Ge₃SSe₃Te₂ in P3m1 was studied in r2SCAN-L (remark: doubtful: it includes the strain energy of another functional's geometry), where its energy of formation equals -0.04 eV/atom.
LaSnSbO₆ in P3̄1m was studied in HSE06, where its energy of formation equals -2.21 eV/atom.
Within GGA-PBEsol, the lanthanum zinc silicide LaZnSi in P6̄m2 is found to have an energy of formation of -0.65 eV/atom.
Within HSE06, Al₄CN₂O in I4̄2m is found to have an energy of formation of -1.43 eV/atom.
Within PET-OMat-S (machine-learned potential), the Nb-Co-Al compound Nb₂CoAl₃ in Cmmm is found to have an energy of formation of -0.29 eV/atom.
Within OFR2, Sc4CoAu2Ga in R-3m (remark: doubtful: it includes the strain energy of another functional's geometry) is found to have an energy of formation of -0.62 eV/atom.
HgBe3S3Se in Pmm2 was studied in mBEEF, where its energy of formation equals -0.80 eV/atom.
the tin antimonide Sn₃Sb in I4̄2d was studied in rVV10 (remark: doubtful: it includes the strain energy of another functional's geometry), where its energy of formation equals 0.05 eV/atom.
the cadmium mercury zinc sulfide CdHg₂Zn₂S₅ in R3m was studied in r2SCAN+D3(BJ), where its energy of formation equals -0.65 eV/atom.
Within LDA, the strontium platinum silicide SrPtSi₃ in I4mm (remark: doubtful: it includes the strain energy of another functional's geometry) is found to have an energy of formation of -0.74 eV/atom.
the Cu-Pt-Ni-Ga compound CuPtNiGa in P4/nmm was studied in r²SCAN (remark: doubtful: it includes the strain energy of another functional's geometry), where its energy of formation equals -0.27 eV/atom.
Within MACE-MPA-0 (machine-learned potential), the Mg-Au compound MgAu₅ in P6̄2m is found to have an energy of formation of -0.26 eV/atom.
Within SCAN+rVV10, the titanium tin tantalum selenide TiSnTaSe₆ in P3m1 (remark: doubtful: it includes the strain energy of another functional's geometry) is found to have an energy of formation of -0.77 eV/atom.
the vanadium ruthenium palladium silicide VRuPdSi₃ in Pmm2 was studied in HSE06 (remark: doubtful: it includes the strain energy of another functional's geometry), where its energy of formation equals -0.39 eV/atom.
Within MACE-MPA-0 (machine-learned potential), the Au-Pt compound Au₆Pt₅ in Immm (remark: doubtful: it relaxed to a cell whose proportions differ from the given one's by over 8%) is found to have an energy of formation of 0.13 eV/atom.
LaRu₂AsP in I4mm was studied in WC (remark: doubtful: it includes the strain energy of another functional's geometry), where its energy of formation equals -0.93 eV/atom.
Within r²SCAN, the americium oxide AmO₂ in I4₁/amd is found to have an energy of formation of -3.03 eV/atom. Measurements on AmO2 (Fm-3m) find a formation enthalpy of -932.3 kJ/mol (298 K, solution calorimetry).
PdV2Se6 in C2/m was studied in SevenNet-0 (machine-learned potential) (remark: doubtful: it includes the strain energy of another functional's geometry), where its energy of formation equals -0.54 eV/atom.
the copper mercury aluminum selenide CuHg₂AlSe₄ in Cm was studied in LDA (remark: doubtful: it includes the strain energy of another functional's geometry), where its energy of formation equals -0.33 eV/atom.
Within GGA-PBEsol, Ag₂GeS₃ in Cc is found to have an energy of formation of -0.23 eV/atom. As measured, Ag2GeS3 (Cmc21) has a formation enthalpy of -198 kJ/mol, or -0.342 eV/atom (298 K, EMF).
Within HSE06, TiNb5Al2 in P-4m2 is found to have an energy of formation of -0.23 eV/atom.
Within HSE06, the molybdenum vanadium telluride Mo₃VTe₈ in Pmm2 (remark: doubtful: it includes the strain energy of another functional's geometry) is found to have an energy of formation of -0.35 eV/atom.
BaCdAg₂Te₂F₂ in P4mm was studied in PET-MAD-S 1.6 (machine-learned potential), where its energy of formation equals -1.57 eV/atom.
the strontium calcium arsenide SrCa₂As₂ in P3̄m1 was studied in GGA-PBEsol, where its energy of formation equals -1.17 eV/atom.
Within r²SCAN, the magnesium vanadium oxide MgV₂O₆ in P3̄1m is found to have an energy of formation of -2.62 eV/atom. Experiment gives MgV2O6 (C2/m) a formation enthalpy of -2200.5 kJ/mol, or -2.5341 eV/atom (298 K).
the lithium zirconium rhodium silicide LiZrRhSi in F4̄3m was studied in RPA@r2SCAN (remark: doubtful: it includes the strain energy of another functional's geometry), where its energy of formation equals -0.78 eV/atom.
Within rVV10, C21H12OTe2 in P2/c is found to have an energy of formation of 0.00 eV/atom.
the Ba-Sr-Ag compound BaSr₂Ag₄ in Immm was studied in LDA (remark: doubtful: it includes the strain energy of another functional's geometry), where its energy of formation equals -0.24 eV/atom.
Within r²SCAN, the Mg-Ni-Ga compound MgNiGa₅ in P4/mmm is found to have an energy of formation of -0.16 eV/atom.
Within GGA-PBEsol, Pd12CoSn3 in P4/mmm is found to have an energy of formation of -0.37 eV/atom.
monoclinic InSe was studied in r2SCAN+D3(BJ), where its energy of formation equals -0.65 eV/atom. Experiment gives InSe (phase not stated) a formation enthalpy of -28.2 kcal/mol, or -0.611 eV/atom (298 K, combustion calorimetry).
Within GGA-PBEsol, Hg3GeO4 in P1 is found to have an energy of formation of -0.80 eV/atom.